DFT results

compound, symmetry, case, functional, result, lab value
B3 LiCl, -, -, HSE06, volume 20.6 Å³ per atom, LiCl (Fm-3m): volume = 17.00 Å³/atom (diffraction)
Sc3In2Al3N8, P3m1, "neutral V_{In} (site 1 of 2), 48-atom cell, chemical potentials of the pure elements", r2SCAN, formation energy 6.08 eV, -